At the PBEsol level, gallium phosphate (100) in #82 (film 4.9 angstroms in thickness) shows a calculated E$_{gap}$ of 3.03 eV. Experimentally, bulk GaPO4 (P3121) has a band gap of 7.1 eV.

At the SevenNet-0 (machine-learned potential) level, lanthanum yttrium oxide (010) in #11 (film 5.6 angstroms in thickness) shows a surface energy of 1.09 J/m².

At the PBE level, the (11-20) surface of Mg2SSe in R-3m (3.8 Å film) shows an E$_{vac}$ − E$_{VBM}$ of 5.34 eV.

At the HSEsol level, the (10-10) surface of wurtzite BP in P63mc (11.1 Å film) shows a calculated E$_{gap}$ of 1.26 eV. In the lab, bulk BP (zinc blende, F-43m) shows a band gap of 2.0 eV.

According to PBE, the (11-20) surface of SnGe in P63/mmc (4.1 Å film) has a surface energy of 0.37 J/m².

According to PBEsol, the (100) surface of La3Pb7 in Cmmm (9.5 Å film) has a vacuum work function of 3.55 eV.

According to r2SCAN, Sc$_{2}$BC$_{2}$ in #139 has a unit-cell parameter a of 3.340 Å and a c-axis lattice parameter of 10.67 Å. When it is measured, a = 3.326, c = 10.674 Å (diffraction).

At the PW91 level, Na replacing Mg (Na$_\text{Mg}$) in Mg$_{2}$GaAl$_{3}$O$_{8}$ in #12 (substitution level 1/4) shows a net spin magnetization integrated over the cell of 1 Bohr magnetons and a largest local spin magnetic moment μ$_{spin}$ of 0.211 Bohr magnetons.